Hf16Mg16N31P (Fmm2, no. 42) by r²SCANh -> mean atomic volume 11.3 Å^3/atom
UHf3C4 (Cmmm), (201) surface by r²SCAN (remark: on (201), N next to U, H to C and U) -> r2SCAN NH3* dissociation barrier 0.78 eV, r²SCAN transition state energy for dissociative chemisorption of NH3 -0.09 eV
hexagonal F3RbZn (10-10) (P6_3/mmc, no. 194) by HSE06, as a correction to r²SCAN -> HSE06 electron affinity 1.29 eV, HSE06 E_vac − E_VBM at the most stable surface 8.03 eV
As11Ga9Mg3 (R3m, no. 160) by r²SCAN -> net magnetic moment μ 0.00 μ_B/atom
CrVO4-type InO4P (Cmcm, no. 63) by HSEsol -> calculated smallest direct band-gap energy E_g,dir 4.89 eV, ρ_calc 4.87 g/cm^3, E_hull (compound itself excluded from the hull) -55 meV/atom [observed: density = 4.9 g/cm³ (orthorhombic, 298 K)]
BaIrSi3 (I4mm, no. 107), compare: mixture by RPBE against the same mixture relaxed again -> energy above the competing-phase mixture (RPBE) 42 meV/atom
Ta2W2C3 (I4/mmm) by r²SCAN -> mean atomic volume 11.8 Å^3/atom
tetragonal CsI3Sn by r²SCAN+rVV10 -> mean atomic volume 45.9 Å^3/atom [observed: CsI3Sn (Pnma): volume = 43.59 Å³/atom (300 K, diffraction)]
CGa2PtTa3 (Fd-3m, no. 227) by r²SCAN -> area-averaged γ of the equilibrium crystal shape (ECS) 2.37 J/m2, degree of flatness of the equilibrium particle shape 1, elongation of the Wulff polyhedron 1, sphericity of the equilibrium crystal shape 0.97, energy of formation of a 5 nm nanocrystal -0.419 eV per atom
HI2Na3 (Pnma, no. 62), gap: HSE06 by the Bethe-Salpeter equation (on r²SCAN's bands) -> BSE binding energy of the lowest singlet exciton 0.652 eV, energy offset ΔE of the lowest optically bright exciton from the lowest singlet state 55 meV, energy difference ΔE between the first non-dark singlet state and the lowest singlet state 55 meV, total oscillator strength of the first bright excitonic transition 0.17 per nm³, lowest bright exciton oscillator strength for optimally polarised light 0.5 per nm³
Na3O5W (P2_1/c, no. 14) by r²SCAN+U (remark: the magnetic order is undecided) -> net magnetic moment μ 0.11 μ_B/atom
Ti2CdN (C2/m), (001) surface, slab: large by RPBE -> RPBE adsorption energy of CO -0.01 eV
O2Pb (Pa-3, no. 205) by HSE06 -> calculated smallest direct band-gap energy E_g,dir 2.24 eV
PrPt (210) (Pnma, no. 62) by r²SCAN -> E_vac − E_F 3.11 eV
C2OSr2 (Pnma, no. 62) by r²SCAN -> E_f -1.13 eV per atom
orthorhombic SiS2 (Ibam) by r²SCAN+D4 -> E_f -0.75 eV per atom [observed: formation enthalpy = -250 kJ/mol (298 K, thermochemical tables)]